First-principles data

Q: What does DFT-PBE give for cubic SrTiO3 (Pm-3m)?
A: The shear modulus (Hill average) is 108.8 GPa, the Young's modulus (Hill average) is 269.2 GPa, the elastic constant C11 is 315.6 GPa, the elastic constant C12 is 98.49 GPa, the elastic constant C44 is 108.9 GPa and the Poisson's ratio (Hill average) is 0.237.
When SrTiO3 (Pm-3m) is measured, the shear modulus is 116.8 GPa, the Young's modulus is 285 GPa, the C11 is 318 GPa (cubic, single crystal, 298 K), the C12 is 102 GPa (cubic, single crystal, 298 K), the C44 is 124 GPa (cubic perovskite, 298 K) and the Poisson's ratio is 0.237.

Q: What does DFT-r2SCAN give for the point defect v<sub>Pb</sub><sup>0</sup> (site 3 of 3) in Pb<sub>5</sub>S<sub>3</sub>Se<sub>2</sub> (C2/m, No. 12) (30-atom cell, chemical potentials of the pure elements)?
A: The defect formation energy is 2.5 eV.

Task: estimate the DFT-PBE result for a (001) slab of rock-salt indium mononitride (Fm-3m, No. 225) (7.0 Å thin film) (remark: doubtful: it includes the strain energy of another functional's geometry).
Answer: surface energy 0.7 J/m2

Task: estimate the DFT-PBEsol result for Fe3Ge (Pm-3m).
Answer: volume 12 Å³/atom
Experimentally, Fe3Ge (P63/mmc) has a volume of 12.21 Å³/atom (diffraction).

Q: What does DFT-PBE give for the point defect v<sub>Sn</sub><sup>0</sup> in KInSn (F-43m, No. 216) (24-atom cell, chemical potentials of the pure elements)?
A: The defect formation energy is -0.2 eV.

Q: What does revTPSS give for the point defect v<sub>N</sub><sup>0</sup> in Sc<sub>3</sub>AlN<sub>4</sub> (P-43m, No. 215) (32 atoms per supercell)?
A: The calculated widest gap near the Fermi level is 0.862 eV and the calculated gap between filled and empty levels is 0.000 eV.

Q: What does DFT-PBEsol give for the point defect H<sub>O</sub> (site 1 of 2) in GeHfO<sub>4</sub> (P6<sub>3</sub>mc, No. 186) (on 1 of 24 sublattice sites) (remark: doubtful)?
A: The largest spin moment on one atom is 0.100 μB.

Task: estimate the vdW-DF-cx result for the point defect v<sub>P</sub><sup>0</sup> (next to 2 Al and 2 Ga) in In<sub>2</sub>GaAl<sub>2</sub>P<sub>5</sub> (Cm, No. 8) (30-atom cell, chemical potentials of the pure elements) (remark: doubtful: it includes the strain energy of another functional's geometry).
Answer: defect formation energy 3.7 eV